First-principles data

At the DFT (r2SCAN) level, Sr₂Zn₂GeSn (P6̄m2) shows a theoretical VBM–CBM gap of 0.00 eV. At the DFT (r2SCAN) level, rock-salt barium polonide shows a theoretical VBM–CBM gap of 1.83 eV. At the hybrid DFT (HSE06) level, Ti₂WAl₉ (Fmmm) shows a theoretical VBM–CBM gap of 0.00 eV. At the Hartree-Fock level, Bi₂Te₂S (C2/m) shows a theoretical VBM–CBM gap of 5.22 eV. Measurements on Bi2Te2S (R-3m) find a band gap of 0.22 eV (polycrystal, from the Seebeck coefficient against temperature). According to AM05, MnNi₃ (0001) (P6₃/mmc) (4.0 Å thick film) has a theoretical VBM–CBM gap of 0.00 eV. When bulk MnNi3 (ordered fcc, Pm-3m) is measured, the band gap is 0 eV (metallic, no gap). According to DFT (r2SCAN), RaNaAgSiS₄ (C2) has a theoretical VBM–CBM gap of 2.45 eV. According to r2SCAN+D3(BJ)-ATM, Hg₂ZnSTe₂ (100) (I4̄m2) (4.3 Å thick film) has a theoretical VBM–CBM gap of 1.22 eV. According to PBEsol+SOC, gadolinium ditelluride (P4/nmm) has a theoretical VBM–CBM gap of 0.00 eV. At the DFT-PBEsol level, Ti₄C₂SSe (P6̄m2) shows a theoretical VBM–CBM gap of 0.00 eV. At the HISS+SOC level, Ba4SnP (P4/mmm) shows a theoretical VBM–CBM gap of 0.00 eV. At the hybrid DFT (HSE06) level, Pb2Cd2S3Te (Cm) shows a theoretical VBM–CBM gap of 1.27 eV. According to hybrid DFT (HSE06), In₄AlAs₃Sb₂ (010) (Cm) (6.5 Å thick film) has a theoretical VBM–CBM gap of 0.93 eV. According to DFT (r2SCAN), a (001) film of VW (thickness ≈ 9 Å, indexed as {110} in the underlying cubic cell) has a theoretical VBM–CBM gap of 0.00 eV. According to hybrid DFT (HSE06), Mg₂GePbP₄ (I4̄) has a theoretical VBM–CBM gap of 1.67 eV. At the hybrid DFT (HSE06) level, WNi₂ (101̄0) (P6/mmm) (3.5 Å thick film) shows a theoretical VBM–CBM gap of 0.00 eV. According to hybrid DFT (HSE06), La₃In₃Sc₂O₁₂ (R3) has a theoretical VBM–CBM gap of 3.96 eV.